Calculated properties

We ran PET-OMAD-S (machine-learned potential) on LiInO2 (space group R-3m) (-0.75% uniaxial strain along [0001]) and found that its atomic volume is 10.8 Å³ per atom. When PtNiGe₂ (space group Pmc2₁, orthorhombic) is calculated with DFT-PBE, the atomic volume is 15.3 Å³ per atom. When RuNi₅Cu₂Al₈ (space group Cmmm, orthorhombic) is calculated with DFT-PBE, the atomic volume is 12.6 Å³ per atom. We ran DFT (LDA) on L10 AuCu (space group P4/mmm, tetragonal) and found that its atomic volume is 13.9 Å³ per atom. As measured, AuCu (P4/mmm) has a volume of 14.39 Å³/atom (diffraction). When Ge₂Au₂Te₅ (space group P-3m1, trigonal) (-0.8% axial strain in the [1-100] direction) is calculated with rev-vdW-DF2, the atomic volume is 25.7 Å³ per atom. We ran PBE+D3 on Cs₂FCl (space group R-3m, rhombohedral) and found that its atomic volume is 36.0 Å³ per atom. When Hf₂Ta₃NbC₆ (space group Pm, monoclinic) ((001)-plane biaxial strain: -1%) is calculated with DFT-PBEsol, the atomic volume is 11.2 Å³ per atom. We ran DFT-r2SCAN on Ruddlesden-Popper Sr₂TiO₄ (at 8 GPa) and found that its atomic volume is 13.0 Å³ per atom. Experiment gives Sr2TiO4 (I4/mmm) at ambient pressure a volume of 13.58 Å³/atom (diffraction). When α-Ga2O3 (space group R-3c) (+0.8% biaxial strain in the (0001) plane) is calculated with DFT-PBEsol, the atomic volume is 9.8 Å³ per atom. Experiment gives unstrained Ga2O3 (C2/m) a volume of 10.44 Å³/atom (273 K, diffraction). When Ga2PAs (space group P3m1) is calculated with PBE+D4, the atomic volume is 21.5 Å³ per atom. When Ba₂ZrTiSe₆ (space group P-3m1, trigonal) is calculated with DFT-PBEsol, the atomic volume is 26.1 Å³ per atom. We ran DFT-PBE on Hf₂TiVO₈ (space group Pm, monoclinic) and found that its atomic volume is 18.6 Å³ per atom. We ran DFT-r2SCAN on Pd₂Ga (space group P-62m, hexagonal) and found that its atomic volume is 14.7 Å³ per atom. Experiment gives Pd2Ga (Pnma) a volume of 14.54 Å³/atom (diffraction). We ran DFT-PBEsol on Nb3ZrO8 (space group Cmmm) (+3.6% biaxial strain in the (010) plane) and found that its atomic volume is 10.8 Å³ per atom. We ran PET-MAD-S 1.6 (machine-learned potential) on In₂NSb (space group Cm, monoclinic) (-2.4% axial strain in the [100] direction) and found that its atomic volume is 23.2 Å³ per atom. When zinc-blende CdS (space group F-43m, cubic) (at 8 GPa) is calculated with DFT-PBE, the atomic volume is 23.3 Å³ per atom. In the lab, CdS (F-43m) at ambient pressure shows a volume of 24.81 Å³/atom (diffraction). When InGaZnO4 (space group R3m) (-1.5% uniaxial strain along [11-20]) is calculated with DFT-PBEsol, the atomic volume is 11.7 Å³ per atom. When KScTi₂O₆ (space group I-42m, tetragonal) is calculated with DFT-PBEsol, the atomic volume is 10.9 Å³ per atom. When GeC₂O₆ (space group C222, orthorhombic) is calculated with MACE-MPA-0 (machine-learned potential), the atomic volume is 10.8 Å³ per atom. We ran DFT-PBE on PbSi₂Ge₃ (space group C222, orthorhombic) ((010)-plane biaxial strain: +3%) and found that its atomic volume is 26.0 Å³ per atom. When ErMnSi₂ (space group Immm, orthorhombic) is calculated with DFT-PBE, the atomic volume is 15.9 Å³ per atom. We ran MACE-MPA-0 (machine-learned potential) on TiSi (space group F-43m) (at 12 GPa) and found that its atomic volume is 21.2 Å³ per atom. We ran DFT-PBEsol on HfZr (space group P-6m2, hexagonal) and found that its atomic volume is 22.0 Å³ per atom. When In5P3As2 (space group R3m) is calculated with PET-OMat-S (machine-learned potential), the atomic volume is 27.7 Å³ per atom. We ran PET-MAD-S 1.6 (machine-learned potential) on Hf₄CN₂ (space group I-4m2, tetragonal) ((100)-plane biaxial strain: -0.8%) and found that its atomic volume is 13.3 Å³ per atom. When Sc₄InN₅ (space group Immm, orthorhombic) ((001)-plane biaxial strain: -1.5%) is calculated with DFT-PBEsol, the atomic volume is 11.2 Å³ per atom. We ran DFT-PBEsol on Hf₅Zr₂C₇ (space group I4/mmm, tetragonal) ((001)-plane biaxial strain: -1%) and found that its atomic volume is 12.2 Å³ per atom. When TiWO₅ (space group I4mm, tetragonal) (at 8 GPa) is calculated with DFT-PBEsol, the atomic volume is 16.3 Å³ per atom. We ran DFT-PBE on NbCr₂RuCN (space group Pm, monoclinic) ((001)-plane biaxial strain: +2%) and found that its atomic volume is 11.5 Å³ per atom. We ran SevenNet-l3i5 (machine-learned potential) on WMo₂ (space group Fmmm, orthorhombic) ((001)-plane biaxial strain: -0.75%) and found that its atomic volume is 16.0 Å³ per atom. When Ga₄SbAs₃ (space group P-43m, cubic) is calculated with MS2, the atomic volume is 24.3 Å³ per atom. When HfTiS₄ (space group Pc, monoclinic) is calculated with PET-MAD-S 1.6 (machine-learned potential), the atomic volume is 18.5 Å³ per atom.